Simulation summary

Calculations on ordered CdSe$_{0.6}$Te$_{0.4}$ (space group Imm2) (-0.8% equibiaxial strain in (010)) with r2SCAN meta-GGA yield a min. optical phonon freq. at Γ (imag. as negative) of 30.25 cm-1. With DFT-LDA, we obtain for the hafnium titanium tin carbide HfTi$_2$SnC$_4$ (space group P3m1) (remark: doubtful: it includes the strain energy of another functional's geometry) a formation enthalpy of 0.06 eV/atom. Calculations on NiSn intermetallic (space group Pm$\bar{3}$m) with HSE06 hybrid DFT yield a V/N of 15.8 Å³/atom. In the lab, NiSn (P63/mmc) shows a volume of 18.18 Å³/atom (diffraction). Calculations on the platinum silver silicide Pt$_5$AgSi (space group P4/mmm) with optB88-vdW yield an electronic DOS in a window of about ±0.2 eV centered on the Fermi energy of 0.763 states/eV per atom.